Simulation summary

formula	symmetry	method	result	experiment
tetragonal cadmium telluride	I4/m, No. 87	r2SCAN+rVV10 shifted to the HSE06 gap	n(E ⊥ c) at 589 nm 2.98; refractive index at 589 nm for light polarized along c 2.79	CdTe (F-43m): refractive index = 2.84 (at 1000 nm, 295 K); CdTe (phase not stated): refractive index = 2.84 (visible light, region of no absorption)
Cs3Cd2GeBr9	P-3m1	r2SCAN+rVV10 shifted to the HSE06 gap	n(E ⊥ c) at 589 nm 2.21; refractive index at 589 nm for light polarized along c 2.22	-
CsLaNb2O7	P4/mmm	r2SCAN shifted to the HSE06 gap	n(E ⊥ c) at 589 nm 2.07; refractive index at 589 nm for light polarized along c 2.11	-
orthorhombic PbSbO2Br	Cmcm, No. 63	r2SCAN shifted to the HSE06 gap	refractive index n along [100] at λ = 589 nm 2.45; refractive index along the b axis at 589 nm 2.36; refractive index at 589 nm for light polarized along c 2.50	-
monoclinic Cs8In2O7	P2_1/c, No. 14	r2SCAN+rVV10 shifted to the HSE06 gap	refractive index along the b axis at 589 nm 1.89; n(589 nm) at 12° from the a axis 1.89; principal index of refraction at λ = 589 nm with vibration direction 41° from c 1.92	-
Ca3Al2As4	Pnnm	r2SCAN shifted to the HSE06 gap	refractive index n along [100] at λ = 589 nm 3.14; refractive index along the b axis at 589 nm 3.37; refractive index at 589 nm for light polarized along c 3.32	-
RbTbTe2	R-3m	r2SCAN+rVV10 shifted to the HSE06 gap	n(E ⊥ c) at 589 nm 2.84; refractive index at 589 nm for light polarized along c 2.56	-
rhombohedral Rb5InPb8	R-3m, No. 166	r2SCAN shifted to the HSE06 gap	n(E ⊥ c) at 589 nm 2.11; refractive index at 589 nm for light polarized along c 3.86	-
monoclinic CsKWS4	P2_1/m, No. 11	r2SCAN+rVV10 shifted to the HSE06 gap	principal index of refraction at λ = 589 nm with vibration direction 3° from c 2.31; refractive index at 589 nm nearly normal to the bc plane 2.38; refractive index along the b axis at 589 nm 2.39	-
NaPbMnCl6	C2	r2SCAN+U+rVV10 shifted to the HSE06 gap	refractive index at 589 nm for light polarized along c 1.43; refractive index along the b axis at 589 nm 1.74; RI (589 nm, ⊥ bc plane) 1.85	-
triclinic Mg3V4(PO4)6	P-1, No. 2	r2SCAN+U shifted to the HSE06 gap	n(589 nm) at 43° from the a axis 1.74; principal index of refraction at λ = 589 nm with vibration direction 26° from c 1.78; refractive index at 589 nm for light polarized at 21° to b 1.79	-
orthorhombic Mg2PaOsO8	Cmmm, No. 65	r2SCAN shifted to the HSE06 gap	refractive index n along [100] at λ = 589 nm 2.76; refractive index along the b axis at 589 nm 2.13; refractive index at 589 nm for light polarized along c 3.62	-
rhombohedral V3O3(PO4)	R3m, No. 160	r2SCAN+U shifted to the HSE06 gap	n(E ⊥ c) at 589 nm 2.11; refractive index at 589 nm for light polarized along c 2.04	-
orthorhombic C3H6O2	Pnma, No. 62	r2SCAN+rVV10 shifted to the HSE06 gap	refractive index n along [100] at λ = 589 nm 1.65; refractive index along the b axis at 589 nm 1.49; refractive index at 589 nm for light polarized along c 1.58	-
trigonal K3NaOs2O8	P-3m1, No. 164	r2SCAN shifted to the HSE06 gap	n(E ⊥ c) at 589 nm 1.95; refractive index at 589 nm for light polarized along c 2.00	-
monoclinic Pb4(BO3)2(SO4)	P2_1/c, No. 14	r2SCAN shifted to the HSE06 gap	refractive index at 589 nm nearly normal to the bc plane 2.00; refractive index along the b axis at 589 nm 2.02; principal index of refraction at λ = 589 nm with vibration direction 6° from c 2.07	-